Calculated properties

Q: What does DFT-HSE06 give for Cs$_2$LiAsO$_4$ in Cmc2$_1$, No. 36?
A: The mean atomic volume is 19.1 Å³ per atom.
Experimentally, Cs2LiAsO4 (Cmc21) has a volume of 18.69 Å³/atom (diffraction).

Q: What does r2SCAN+rVV10 give for SrBe$_2$As$_2$ in P$\bar{3}$m1, No. 164?
A: The mean atomic volume is 18.9 Å³ per atom.

Q: What does DFT-r2SCAN give for RhAs3 in Im-3?
A: The mean atomic volume is 19.2 Å³ per atom.
As measured, RhAs3 (Im-3) has a volume of 18.86 Å³/atom (diffraction).

Task: estimate the DFT-r2SCAN result for ZnP4 in P41212.
Answer: mean atomic volume 18.3 Å³ per atom

Task: estimate the DFT-r2SCAN result for Na$_2$Tl in P$\bar{3}$m1, No. 164.
Answer: mean atomic volume 28.1 Å³ per atom
Experiment gives Na2Tl (C2221) a volume of 30.14 Å³/atom (diffraction).

Q: What does r2SCAN+rVV10 give for BaZn$_2$Sn$_2$ in P4/nmm, No. 129?
A: The mean atomic volume is 25.1 Å³ per atom.
In the lab, it shows a volume of 24.92 Å³/atom (diffraction).

Q: What does r2SCAN+rVV10 give for AgInSiTe4 in Pc?
A: The mean atomic volume is 31.7 Å³ per atom.

Task: estimate the r2SCAN+rVV10 result for Rb2Zr3Se5 in P-3m1.
Answer: mean atomic volume 25.4 Å³ per atom

Task: estimate the DFT-r2SCAN result for Li$_2$InPb in Fm$\bar{3}$m, No. 225.
Answer: mean atomic volume 20.6 Å³ per atom

Task: estimate the DFT-r2SCAN result for Gd2Mo2C3 in C2/m.
Answer: mean atomic volume 15.1 Å³ per atom
In experiments on it, the volume is 15.07 Å³/atom (293 K, diffraction).

Task: estimate the DFT-r2SCAN result for La$_5$Sn$_3$ in I4/mcm, No. 140.
Answer: mean atomic volume 33.4 Å³ per atom

Task: estimate the r2SCAN+rVV10 result for AlOCl (aluminium oxychloride) in Pmmn, No. 59.
Answer: mean atomic volume 14.7 Å³ per atom
Experimentally, it has a volume of 16.71 Å³/atom (diffraction).

Q: What does r2SCAN+D3 give for CaMg$_2$TeBr$_4$ in P$\bar{3}$m1, No. 164?
A: The mean atomic volume is 28.6 Å³ per atom.

Task: estimate the DFT-r2SCAN result for CaBe5 in P6/mmm.
Answer: mean atomic volume 11.9 Å³ per atom

Task: estimate the DFT-r2SCAN result for Ra$_2$SrHf$_3$O$_9$ in Fmmm, No. 69.
Answer: mean atomic volume 14.6 Å³ per atom

Q: What does DFT-r2SCAN give for PdH (palladium hydride) in Fm$\bar{3}$m, No. 225?
A: The mean atomic volume is 8.7 Å³ per atom.
As measured, it has a volume of 8.52 Å³/atom (diffraction).